First-principles data

We ran r2SCAN+rVV10 on the (100) surface of HfTiO4 (C2) (9.7 Å film) and found that its EA is 4.51 eV.
When Mo-site Ru in a sheet of WMoO₄ (site fraction 1/6) is calculated with DFT (PBE), the EA is 5.87 eV.
When the (010) facet of BiSb₃SeTe₅ (No. 8) (4.3 Å thin film) is calculated with DFT (PBE), the EA is 3.50 eV.
When the (111) facet of Si (silicon) (hydrogen-terminated film, 9.4 Å thick) is calculated with DFT (PBE), the EA is 3.69 eV.
When the (010) surface of CaF2 (Pnma) (3.6 Å film) is calculated with DFT (PBE), the EA is 1.72 eV.
We ran DFT (PBEsol) on the (010) facet of Ge₇C (No. 8) (3.8 Å thin film) and found that its EA is 4.29 eV.
We ran hybrid DFT (HSE06) on Se substituting for Cl in a sheet of CrOCl (25% Se) (remark: doubtful) and found that its EA is 5.20 eV.
We ran DFT (PBE) on the (010) facet of ferroelectric sodium nitrite (5.5 Å thin film) and found that its EA is 3.80 eV.
When the (110) facet of B3 beryllium telluride (9.9 Å thin film) is calculated with HSE06@PBE, the EA is 3.42 eV.
When the (110) facet of zinc-blende silicon carbide (hydrogen-terminated film, 4.7 Å thick) is calculated with HSE06@PBE, the EA is 2.14 eV.
We ran r2SCAN+D3(BJ) on a 2D form of Bi₂OS₂ and found that its EA is 3.93 eV.
We ran DFT (r2SCAN) on the (112̄0) facet of SnGe₄STe₄ (No. 160) (6.3 Å thin film) and found that its EA is 4.24 eV.
When a 2D form of beta-magnesium dichloride (No. 164) (layer number N = 1) is calculated with DFT-LDA, the EA is 2.61 eV.
We ran DFT (r2SCAN) on the (101̄0) facet of InN (indium(III) nitride) (9.2 Å thin film) and found that its EA is 4.75 eV. When InN (P63mc) is measured, the electron affinity is 5.8 eV (approximate).
When the (010) facet of Ta₂O₅ (tantala) (No. 65) (6.5 Å thin film) is calculated with HSE06@PBE, the EA is 3.01 eV. Experiment gives Ta2O5 (phase not stated) an electron affinity of 3.2 eV.
When a sheet of PbSn3O4 (P4mm) (3 layers) is calculated with PBE+D3(BJ) (remark: doubtful), the EA is 2.67 eV.
We ran WC+SOC on the (110) facet of GaAs (gallium(III) arsenide) (12.2 Å thin film) and found that its EA is 4.09 eV. In experiments on the (110) surface of GaAs (F-43m), the electron affinity is 4.07 eV (single crystal, (110) face, photoelectric threshold minus gap).
We ran RPBE on the (0001) surface of β-Si3N4 (P63/m) (4.4 Å film) and found that its EA is 4.46 eV. Measurements on Si3N4 (amorphous) find an electron affinity of 2.1 eV.
When the (110) facet of GaP (gallium(III) phosphide) (3.8 Å thin film) is calculated with DFT (r2SCAN), the EA is 3.69 eV. Experiment gives it an electron affinity of 3.74 eV ((110) face, photoemission ionisation energy less the band gap).
We ran DFT (PBE) on the (100) facet of LuTiO₃Cl (No. 12) (9.5 Å thin film) and found that its EA is 3.59 eV.
We ran r2SCAN+D3(BJ) on a 2D form of SiP₂ (silicon diphosphide) (No. 55) (2-layer) and found that its EA is 4.16 eV.
When the (010) facet of GaAl₂PAs₂ (No. 44) (12.0 Å thin film) is calculated with SCAN, the EA is 4.10 eV.
We ran AM05 on the (001) facet of monoclinic hafnia (5.2 Å thin film) and found that its EA is 2.66 eV. When HfO2 (phase not stated) is measured, the electron affinity is 2.7 eV.
We ran DFT (PBEsol) on a neutral vacancy on the Br sublattice in a sheet of BaBrI (36 atoms per supercell) (remark: doubtful) and found that its EA is 2.93 eV.